Gd₃ScO (No. 221) by hybrid DFT (HSE06) (remark: not the ground state) -> minimum optical phonon frequency ω_min at the Γ point (imaginary modes negative) 94.07 cm⁻¹
BaZrO₃ (No. 194) by GW (G0W0@PBEsol) -> theoretical Eg 4.72 eV [observed: BaZrO3 (perovskite, Pm-3m): band gap = 5.0 eV (powder, optical spectroscopy)]
Hf₂C (No. 162) by PET-OMat-S (machine-learned potential) -> mean atomic volume 16.2 Å3/atom
Cu3NbS2Te2 (Cmm2) by DFT (r2SCAN) -> VRH shear modulus G 25.35 GPa, Young's modulus (Voigt–Reuss–Hill average) 62.58 GPa, Voigt-Reuss-Hill Poisson ratio ν_VRH 0.234, isotropic aggregate VP 3.702 km/s, shear sound speed (polycrystalline) 2.181 km/s
KBiIn₂I₅Cl (No. 1) by DFT (r2SCAN) -> mean atomic volume 45.1 Å3/atom
LaTi₂PdIr (No. 107) by hybrid DFT (HSE06) -> theoretical Eg 0.00 eV
La₂NiPd (No. 123) by rSCAN -> density of states N(E) averaged over approximately EF ± 0.2 eV 0.854 states/eV per atom
Hf₄In₂CO (No. 164), lattice parameters set to Ti₄In₂CO values by DFT (PBEsol) -> room-temperature resistivity 47.9 uOhm cm
LiGeAs (No. 166) by rVV10 -> ΔHf -0.28 eV/atom
CsRbLi2Se2 (P4mm) by SG4 (remark: without LO-TO splitting) -> highest-frequency Γ mode without LO–TO splitting 352 cm⁻¹
In₄PAs₃ (No. 121) by DFT (LDA) -> K0 63 GPa
CaBiO₃ (No. 146), under 5 GPa by SevenNet-0 (machine-learned potential) -> mean atomic volume 14.6 Å3/atom
ZnAlPS (No. 160), -1% equibiaxial strain in (10-10) by PBEsol on HSE06 bands + spin-orbit coupling -> isotropic average of the electron mobility at room temperature 215.7 cm² V⁻¹ s⁻¹, average in-plane electron mobility at room temperature (strain plane) 193.9 cm² V⁻¹ s⁻¹, electron drift mobility at room temperature, perpendicular to the strain plane 259.3 cm² V⁻¹ s⁻¹, μh (300 K, directional average) 100.3 cm² V⁻¹ s⁻¹, average hole drift mobility in the plane of strain at room temperature 118.2 cm² V⁻¹ s⁻¹, hole mobility μh normal to the plane of strain at room temperature 64.43 cm² V⁻¹ s⁻¹
wurtzite ZnTe (P63mc), +3% biaxial strain in the (11-20) plane by bond-order (force field) -> mean atomic volume 28.3 Å3/atom [observed: unstrained ZnTe (P63mc): volume = 27.59 Å³/atom (diffraction)]
AgAuS (No. 11), -2% equibiaxial strain in (100) by r2SCANh -> theoretical minimum direct band gap 0.969 eV
MgHfAu₂Si₂ (No. 187) by r2SCAN+D3(BJ)-ATM -> density of states N(E) averaged over approximately EF ± 0.2 eV 0.207 states/eV per atom
Zr₄InB₂Se (No. 187) by r2SCAN+rVV10 -> density of states N(E) averaged over approximately EF ± 0.2 eV 0.433 states/eV per atom
InSb, -2% [110] uniaxial strain by hybrid DFT (HSE06) (remark: doubtful: the k-mesh, or the interpolation on it, may be too coarse) -> theoretical minimum direct band gap 0.304 eV, uniaxial tensile stress (negative in compression) -1.420 GPa [observed: unstrained InSb (sphalerite, F-43m): band gap = 0.17 eV (300 K, direct)]
LaSiAl₃ (No. 107), lattice parameters set to LaGaAl₃ values by PBEsol+D3(BJ) -> density of states N(E) averaged over approximately EF ± 0.2 eV 0.419 states/eV per atom
RuSi2 (P4/mmm) by DFT (r2SCAN) -> theoretical Eg 0.00 eV
AlB₄N₅ (No. 82), +3% equibiaxial strain in (001) by PET-MAD-S 1.6 (machine-learned potential) -> mean atomic volume 6.9 Å3/atom
CuAg2In (I4/mmm) by hybrid DFT (HSE06) -> minimum optical phonon frequency ω_min at the Γ point (imaginary modes negative) 80.34 cm⁻¹
SrIrGe₂ (No. 166) by vdW-DF3-opt1 -> ΔHf -0.57 eV/atom
CsVTe₃ (No. 20) by MACE-MPA-0 (machine-learned potential) (remark: doubtful: it relaxed to a cell whose proportions differ from the given one's by over 8%; without LO-TO splitting) -> highest-frequency Γ mode without LO–TO splitting 227 cm⁻¹
HfV₃C₂N₂ (No. 156), lattice parameters set to HfTa₃C₂N₂ values by DFT (LDA) -> magnetic moment 0.12 μ_B/atom
YZrNi₄Ga₂ (No. 187) by r2SCAN+rVV10 -> mean atomic volume 15.1 Å3/atom
PdAu₃N (No. 221) by hybrid DFT (HSE06) -> K0 150 GPa
Hf3ZrN2S2 (P3m1), on the lattice of Hf3ZrC2S2 by WC -> density of states N(E) averaged over approximately EF ± 0.2 eV 0.419 states/eV per atom
SrIrZn2 (R3m), -3% biaxial strain in the (0001) plane by SG4 (remark: without LO-TO splitting) -> highest-frequency Γ mode without LO–TO splitting 271 cm⁻¹
KCaBN₂ (No. 119) by DFT (LDA) -> ΔHf -0.88 eV/atom
Y₂BiSbO₈ (No. 65) by PET-OMAD-S (machine-learned potential) -> minimum optical phonon frequency ω_min at the Γ point (imaginary modes negative) 21.57 cm⁻¹
Ga₃Al₂P₃Sb₂ (No. 160) by DFT (PBEsol) -> theoretical Eg 0.00 eV